Computed values

At the r2SCAN+U level, Mn2FeWO6 (P1) shows a maximum local moment m_max of 4.16 μ_B, a μ0M of 0.41 T and a lowest energy among non-FM spin configurations, referenced to FM of -26 meV per magnetic atom.
At the DFT (r2SCAN) level, CoRh2Zn (P4/mmm) shows a maximum local moment m_max of 2.40 μ_B, a μ0M of 0.82 T, an abs((N_↑ − N_↓)/(N_↑ + N_↓)) at EF of 57 % and a lowest energy among non-FM spin configurations, referenced to FM of 58 meV per magnetic atom.
According to DFT (r2SCAN), ZrFe4Ga4Al4 (I4/mmm) has a maximum local moment m_max of 2.01 μ_B, a μ0M of 0.44 T, an abs((N_↑ − N_↓)/(N_↑ + N_↓)) at EF of 5 % and a lowest energy among non-FM spin configurations, referenced to FM of 19 meV per magnetic atom.
At the DFT (r2SCAN) level, Cs3Mn2P2H (I4/mmm) shows a maximum local moment m_max of 3.93 μ_B, a μ0M of 0.00 T and a lowest energy among non-FM spin configurations, referenced to FM of -398 meV per magnetic atom.
At the r2SCAN+U level, YNiO3 (P21/c) shows a maximum local moment m_max of 1.48 μ_B, a μ0M of 0.22 T and a lowest energy among non-FM spin configurations, referenced to FM of 29 meV per magnetic atom. When it is measured, the ordered moment is 1.4 μB (monoclinic perovskite, for Ni, Ni2+ site of charge-disproportionated structure).
According to DFT (r2SCAN), CrO (P42/mmc) has a maximum local moment m_max of 2.77 μ_B, a μ0M of 0.00 T and a lowest energy among non-FM spin configurations, referenced to FM of -316.7 meV per magnetic atom.
According to r2SCAN+rVV10, PdSiBr7 (P-1) (remark: the magnetic order is undecided) has a maximum local moment m_max of 0.48 μ_B, a μ0M of 0.04 T and a lowest energy among non-FM spin configurations, referenced to FM of -0.1 meV per magnetic atom.
According to r2SCAN+rVV10, VNiSb (F-43m) has a maximum local moment m_max of 1.88 μ_B, a μ0M of 0.47 T, an abs((N_↑ − N_↓)/(N_↑ + N_↓)) at EF of 100 % and a lowest energy among non-FM spin configurations, referenced to FM of 47 meV per magnetic atom.
According to PBE+U, TiVO3 (R3c) has a maximum local moment m_max of 2.00 μ_B, a μ0M of 0.00 T and a lowest energy among non-FM spin configurations, referenced to FM of -54 meV per magnetic atom.
According to DFT (r2SCAN), Ca3Mn5O12 (R3) (remark: the magnetic order is undecided) has a maximum local moment m_max of 3.93 μ_B, a μ0M of 0.05 T and a lowest energy among non-FM spin configurations, referenced to FM of -35 meV per magnetic atom.
According to DFT (r2SCAN), RuP2O7 (P21) has a maximum local moment m_max of 1.13 μ_B, a μ0M of 0.00 T and a lowest energy among non-FM spin configurations, referenced to FM of -16.3 meV per magnetic atom.
According to DFT (r2SCAN), Li7Fe2N3 (P6/mmm) has a maximum local moment m_max of 2.39 μ_B, a μ0M of 0.00 T, an abs((N_↑ − N_↓)/(N_↑ + N_↓)) at EF of 0.0 % and a lowest energy among non-FM spin configurations, referenced to FM of -463 meV per magnetic atom.
At the r2SCAN+U level, Co5F12 (P2/m) (remark: the magnetic order is undecided) shows a maximum local moment m_max of 3.07 μ_B, a μ0M of 0.06 T and a lowest energy among non-FM spin configurations, referenced to FM of -15 meV per magnetic atom.
At the r2SCAN+rVV10 level, CdMnS2 (R3m) shows a maximum local moment m_max of 4.17 μ_B, a μ0M of 0.00 T and a lowest energy among non-FM spin configurations, referenced to FM of -90 meV per magnetic atom.
At the DFT (r2SCAN) level, MnSbO3(OH) (P21) shows a maximum local moment m_max of 4.09 μ_B, a μ0M of 0.00 T and a lowest energy among non-FM spin configurations, referenced to FM of -24 meV per magnetic atom.
According to r2SCAN+U, K2MoF6 (C2/m) (remark: the magnetic order is undecided) has a maximum local moment m_max of 1.09 μ_B, a μ0M of 0.14 T and a lowest energy among non-FM spin configurations, referenced to FM of 0.0 meV per magnetic atom.
According to r2SCAN+U, MnO (P63/mmc) has a maximum local moment m_max of 4.24 μ_B, a μ0M of 0.00 T and a lowest energy among non-FM spin configurations, referenced to FM of -89 meV per magnetic atom. Experiment gives MnO (rhombohedrally distorted rocksalt, antiferromagnetic, Fm-3m) an ordered moment of 4.55 μB (for Mn, 7.7 K, neutron powder diffraction).
According to DFT (PBE), CrMoI6 (Fdd2) has a maximum local moment m_max of 3.06 μ_B, a μ0M of 0.23 T and a lowest energy among non-FM spin configurations, referenced to FM of 10 meV per magnetic atom.
According to DFT (r2SCAN), MnFeIr4 (P4mm) has a maximum local moment m_max of 3.44 μ_B, a μ0M of 0.00 T, an abs((N_↑ − N_↓)/(N_↑ + N_↓)) at EF of 0.0 % and a lowest energy among non-FM spin configurations, referenced to FM of -232.2 meV per magnetic atom.
According to r2SCANh, Fe2O(AsO4) (I41/amd) has a maximum local moment m_max of 3.80 μ_B, a μ0M of 0.00 T and a lowest energy among non-FM spin configurations, referenced to FM of -42 meV per magnetic atom.
According to r2SCAN+U+rVV10, MnSiO3 (P21/c) has a maximum local moment m_max of 4.21 μ_B, a μ0M of 0.00 T and a lowest energy among non-FM spin configurations, referenced to FM of -16 meV per magnetic atom.
According to DFT (r2SCAN), MnCoB (Amm2) has a maximum local moment m_max of 3.37 μ_B, a μ0M of 1.83 T, an abs((N_↑ − N_↓)/(N_↑ + N_↓)) at EF of 0.0 % and a lowest energy among non-FM spin configurations, referenced to FM of 21.4 meV per magnetic atom.
According to r2SCAN+rVV10, Cs4CrAgAs3 (Pm) has a maximum local moment m_max of 3.37 μ_B, a μ0M of 0.00 T and a lowest energy among non-FM spin configurations, referenced to FM of -79 meV per magnetic atom.
At the DFT (r2SCAN) level, La2Ni9Sb (Cmmm) (remark: the magnetic order is undecided) shows a maximum local moment m_max of 0.26 μ_B, a μ0M of 0.07 T, an abs((N_↑ − N_↓)/(N_↑ + N_↓)) at EF of 42 % and a lowest energy among non-FM spin configurations, referenced to FM of 2 meV per magnetic atom.